Simulation summary

When Hf2TiN2 [R-3m, no. 166] is calculated with HSE12, the calculated band gap is 0.00 eV.
We ran DFT (r2SCAN) on ordered K1.5Li0.5O [Ibam, no. 72] and found that its formation energy from the elements is -1.28 eV/atom.
When TaAlB4 [P6/mmm, no. 191] is calculated with HSE12s (remark: without LO-TO splitting), the ω_max(Γ) is 1009 cm^-1.
We ran DFT (r2SCAN) on Sr2HfO4 [Pbam, no. 55] (+3% biaxial (001) strain at constant perpendicular cell length) and found that its minimum optical phonon frequency ω_min at the Γ point (imaginary modes negative) is 47.52 cm^-1.
We ran DFT (r2SCAN) on ordered GaP0.25Sb0.75 [R3m, no. 160] and found that its V/N is 26.6 Å³ per atom.
We ran rMS-RPBEl on Hf2ZrTi3Al6 [C2/m] and found that its V/N is 17.7 Å³ per atom.
When Cs2ZrCl6 [P-3m1, no. 164] (uniaxial strain ∥ [1-100]: +1.5%, transverse dimensions constant) is calculated with HSE12+SOC, the calculated band gap is 5.48 eV. Measurements on Cs2ZrCl6 (Fm-3m) find an optical gap of 4.77 eV (nanostructure, UV-visible absorption onset).
When Al5P2As3 [C2] is calculated with PET-MAD-S 1.6 (machine-learned potential), the formation energy from the elements is -0.66 eV/atom.
When ZnHg4Se2Te3 [I-4m2] is calculated with hybrid DFT (HSE06), the calculated band gap is 0.16 eV.
When Ga5N2As2Sb [R3m, no. 160] is calculated with BEEF-vdW, the calculated band gap is 0.00 eV.
We ran DFT-PBEsol on ordered Cd0.4Hg0.4Zn0.2S [I-4m2, no. 119] and found that its formation energy from the elements is -0.49 eV/atom.
We ran HSEsol on RhCu2In [P4/mmm, no. 123] and found that its average DOS within approximately ±0.2 eV of the Fermi level is 0.188 states/eV per atom and its avg. Fermi velocity vF is 7.892 10⁵ m/s.